DFT (PBEsol) predicts that AuInTe2 (I-42d) (remark: doubtful) has a lattice thermal conductivity in the c direction at 300 K of 0.613 W m-1 K-1.
r2SCAN+D3(BJ) predicts that trigonal BFSe (P3m1, trigonal) (remark: doubtful: two programs disagree under rev-vdW-DF2) has a lattice thermal conductivity in the c direction at 300 K of 1.586 W m-1 K-1.
DFT (PBEsol) predicts that trigonal calcium zinc oxide (CaZn5O6) (P31m, trigonal) (remark: doubtful: two programs disagree under PBEsol) has a lattice thermal conductivity in the c direction at 300 K of 13.26 W m-1 K-1.
In the lab, O2Ti (I41/amd) shows a thermal conductivity of 4.3 W/(m K) (film, 345 nm, along c, 295 K, time-domain thermoreflectance). r2SCAN meta-GGA gives anatase O2Ti (I41/amd, tetragonal) (remark: doubtful: two programs disagree under PBEsol) a lattice thermal conductivity in the c direction at 300 K of 7.020 W m-1 K-1.
Experiment gives ZnO (P63mc) a thermal conductivity of 54 W/(m K) (single crystal, along c, 300 K). r2SCAN meta-GGA predicts that zinc oxide (ZnO) (remark: doubtful) has a lattice thermal conductivity in the c direction at 300 K of 53.81 W m-1 K-1.
DFT (PBEsol) gives tetragonal LiN2P (I-42d, tetragonal) (remark: doubtful) a lattice thermal conductivity in the c direction at 300 K of 42.31 W m-1 K-1.
r2SCAN meta-GGA gives ZnAl2SnN4 (I-4) (remark: doubtful) a lattice thermal conductivity in the c direction at 300 K of 51.65 W m-1 K-1.
r2SCAN meta-GGA predicts that tetragonal beryllium cadmium mercury telluride (BeCdHg2Te4) (P-42m, tetragonal) (remark: doubtful) has a lattice thermal conductivity in the c direction at 300 K of 1.138 W m-1 K-1.